Calculated properties

At the PET-MAD-S 1.6 (machine-learned potential) level, HfZr4NbN6 (space group Cm) (remark: without LO-TO splitting) shows a highest phonon wavenumber at q = 0 (without LO–TO splitting) of 516 cm^-1.
At the PBE level, RbTe$_2$O$_6$ (space group Fd$\bar{3}$m, cubic) (remark: without LO-TO splitting) shows a highest phonon wavenumber at q = 0 (without LO–TO splitting) of 541 cm^-1.
At the PBEsol level, L21 Zn$_2$AgAu (remark: without LO-TO splitting) shows a highest phonon wavenumber at q = 0 (without LO–TO splitting) of 156 cm^-1.
At the PW91 level, cubic scandium nitride ([110]–[001] shear strain: +2.25%) (remark: without LO-TO splitting) shows a highest phonon wavenumber at q = 0 (without LO–TO splitting) of 292 cm^-1. In experiments on ScN (Fm-3m), the highest zone-centre phonon is 340.7 cm⁻¹ (film, spectroscopic ellipsometry).